Calculated properties

Within DFT-LDA, orthorhombic Ti2SeS [Imm2] (+1.5% biaxial strain in the (100) plane, other dimensions held) is found to have a mean magnitude of the group velocity on the Fermi surface of 2.307 10⁵ m/s, an E(ε) − E(0) of 7.569 meV per atom and a mean in-plane stress σ_∥ (positive = tensile) of 5.299 GPa.
Within GW (G0W0@PBE), rock-salt LiCl [Fm-3m] (-2% biaxial strain in the (001) plane) is found to have a computed VBM–CBM gap of 9.18 eV. As measured, unstrained LiCl (Fm-3m) has a band gap of 9.5 eV (approximate, exciton absorption not clearly separated, optical absorption).
Within GGA-PBE, cubic Mo6TiPt [Pm-3] (remark: doubtful: it includes the strain energy of another functional's geometry) is found to have an enthalpy of formation of -0.09 eV/atom.
rhombohedral BaCaF2Br2 [R3m] was studied in PBEsol0, where its computed minimum direct band gap equals 6.652 eV.
Within vdW-DF-cx, tetragonal LiSbO2 [P4mm] (+1.6% uniaxial strain along [110]) (remark: doubtful: it relaxed to a cell whose proportions differ from the given one's by over 8%; without LO-TO splitting) is found to have a highest-frequency Γ mode without LO–TO splitting of 508 cm⁻¹.
B2 YRh [Pm-3m] (-2.25% uniaxial strain along [001], other dimensions held) was studied in GGA-PBEsol, where its DOS near E_F (about ±0.2 eV) equals 0.493 states/eV per atom, its E(ε) − E(0) equals 4.293 meV per atom and its uniaxial stress (tension positive) equals -3.481 GPa.
tetragonal NbP [I4_1md] was studied in DFT-LDA, where its incompressibility equals 210 GPa. As measured, it has a bulk modulus of 207 GPa (synchrotron XRD in a diamond anvil cell).
Within r²SCAN, NaAu3S2 [C2/m] is found to have a mean Na-site bond distance (CN = 9) of 3.121 angstrom.
InSb was studied in GGA-PBEsol, where its Voigt–Reuss–Hill shear modulus equals 20.90 GPa, its Hill-averaged Young's modulus equals 54.14 GPa, its single-crystal elastic constant C11 equals 62.58 GPa, its single-crystal elastic constant C12 equals 34.87 GPa, its single-crystal elastic constant C44 equals 27.53 GPa and its Voigt-Reuss-Hill Poisson ratio ν_VRH equals 0.295. In the lab, it shows a shear modulus of 24.2 GPa (zincblende, isotropic polycrystal average), a Young's modulus of 61.9 GPa (zincblende, isotropic polycrystal average), a C11 of 67.2 GPa (zincblende, 298 K), a C12 of 36.7 GPa (zincblende, 298 K), a C44 of 30.2 GPa (cubic, single crystal, 298 K) and a Poisson's ratio of 0.27 (sphalerite).
Within r2SCAN+D4, fluorite CdF2 [Fm-3m] (-3.6% biaxial strain in the (001) plane) is found to have an E(ε) − E(0) of 22.82 meV per atom and a mean in-plane stress σ_∥ (positive = tensile) of -8.048 GPa.
Within PET-OMat-S (machine-learned potential), cubic Li3Sb (on the lattice of Li3Bi) is found to have a Voigt–Reuss–Hill shear modulus of 18.34 GPa, a Hill-averaged Young's modulus of 43.49 GPa, a single-crystal elastic constant C11 of 31.53 GPa, a single-crystal elastic constant C12 of 18.82 GPa and a single-crystal elastic constant C44 of 35.97 GPa.
Within GGA-PBE, Bi2IrFeO6 [P4mm] is found to have a computed VBM–CBM gap of 0.00 eV.
Within optB86b-vdW, beta-V2H [C2/m] is found to have a DOS near E_F (about ±0.2 eV) of 0.737 states/eV per atom and a mean magnitude of the group velocity on the Fermi surface of 3.334 10⁵ m/s.
trigonal ScTaSe2Te2 [P3m1] (+2% uniaxial strain along [11-20], other dimensions held) was studied in rev-vdW-DF2, where its computed VBM–CBM gap equals 0.00 eV.
Within GGA-PBE, CaFe2Se4 [Fd-3m] (remark: not the ground state) is found to have a ρ_calc of 4.990 g/cm³, an average nearest-neighbor distance of 2.514 angstrom, a lattice constant a of 10.76 angstrom and a mean Fe-site bond distance (CN = 6) of 2.477 angstrom.
Zr3GeO8 [C2/m] was studied in MACE-MPA-0 (machine-learned potential), where its incompressibility equals 182 GPa.
tetragonal AlInMnNi [P4/mmm] (+1% biaxial strain in the (001) plane) was studied in GGA-PBE, where its net magnetic moment μ equals 0.69 Bohr magnetons per atom.
tetragonal CaMoTe2Cl [I-4m2] was studied in PET-OMat-S (machine-learned potential) (remark: doubtful: it relaxed to a cell whose proportions differ from the given one's by over 8%), where its enthalpy of formation equals -0.66 eV/atom.
wurtzite ZnSe [P6_3mc] (+0.75% biaxial strain in the (0001) plane) was studied in GGA-PBEsol, where its lattice constant a equals 4.009 angstrom, its unit-cell edge length c equals 6.510 angstrom, its ρ_calc equals 5.290 g/cm³, its average nearest-neighbor distance equals 2.449 angstrom, its minimum distance from Zn to its nearest neighbors equals 2.449 angstrom and its maximum first-shell Zn–neighbour separation r_max equals 2.451 angstrom. Experiment gives unstrained ZnSe (wurtzite, P63mc) a = 4, c = 6.54 Å (300 K) and a density of 5.26 g/cm³ (300 K).
monoclinic Ga5InN6 [P2/m] was studied in GGA-PBE, where its mean Ga-site bond distance (CN = 6) equals 2.185 angstrom.
orthorhombic Zr2O3S [Pmm2] (+2% biaxial strain in the (001) plane) was studied in GGA-PBE, where its electron effective mass equals 0.70 m_e.
Within GGA-PBE, cubic WO3 [Pm-3m] (-2% uniaxial strain along [110]) is found to have a ρ_calc of 6.913 g/cm³, an average nearest-neighbor distance of 1.909 angstrom, a minimum distance from O to its nearest neighbors of 1.907 angstrom, a maximum first-shell O–neighbour separation r_max of 1.915 angstrom and an avg. transverse strain ε_T of 0.678 %. Experimentally, unstrained WO3 (monoclinic, P21/c) has a density of 7.2 g/cm³.
Within r²SCAN, cassiterite (SnO2) (+2% biaxial strain in the (110) plane) is found to have a computed VBM–CBM gap of 1.36 eV. Experimentally, unstrained SnO2 (rutile, P42/mnm) has a band gap of 3.62 eV (298 K).
Within revTPSS, rhombohedral AlBiFe2O6 [R3] is found to have a net magnetic moment μ of 0.00 Bohr magnetons per atom.
monoclinic Pd4GeSi3 [Pm] (+2% uniaxial strain along [100]) was studied in GGA-PBE, where its computed VBM–CBM gap equals 0.00 eV.
Ni2AuAlSb2 [R3m] (-1.2% biaxial strain in the (0001) plane) was studied in GGA-PBEsol, where its lattice constant a equals 4.111 angstrom, its unit-cell edge length c equals 21.36 angstrom, its ρ_calc equals 9.323 g/cm³, its average nearest-neighbor distance equals 2.533 angstrom, its minimum distance from Sb to its nearest neighbors equals 2.485 angstrom and its maximum first-shell Sb–neighbour separation r_max equals 3.003 angstrom.
Within GGA-PBE, hcp Hf is found to have a single-crystal elastic constant C33 of 195.1 GPa, a single-crystal elastic constant C44 of 53.68 GPa, a Voigt-Reuss-Hill Poisson ratio ν_VRH of 0.283, a polycrystalline P-wave velocity of 3.710 km s⁻¹, a polycrystalline shear wave velocity of 2.042 km s⁻¹ and an elastic Debye temperature θ_D of 240.3 K. In the lab, Hf (P63/mmc) shows a C33 of 196.9 GPa (single crystal, 300 K), a C44 of 55.7 GPa, a Poisson's ratio of 0.289 (hcp), a longitudinal speed of sound of 3840 m/s (polycrystal), a transverse speed of sound of 2000 m/s (hcp) and a Debye temperature of 260 K (calorimetric).
InGaAlP3 [P3m1] (-2% biaxial strain in the (0001) plane) was studied in AM05, where its E(ε) − E(0) equals 9.546 meV per atom and its mean in-plane stress σ_∥ (positive = tensile) equals -3.514 GPa.
Within rigid-ion Morse (force field), ilmenite-type MnGeO3 [R-3] (+2% uniaxial strain along [0001], other dimensions held) is found to have an E(ε) − E(0) of 3.313 meV per atom and a uniaxial stress (tension positive) of 4.941 GPa.
Within PBE+D3(BJ), W2Mo2S5Se3 [Cm] is found to have a minimum distance from Mo to its nearest neighbors of 2.406 angstrom and a maximum first-shell Mo–neighbour separation r_max of 2.531 angstrom.
Within GGA-PBE, tetragonal Zn4GeSiO8 [I-4] (+4.5% uniaxial strain along [100]) is found to have an electron effective mass of 0.29 m_e.
trigonal NbMoSe2S2 [P3m1] (-1.5% uniaxial strain along [1-100]) was studied in rev-vdW-DF2, where its DOS near E_F (about ±0.2 eV) equals 0.472 states/eV per atom.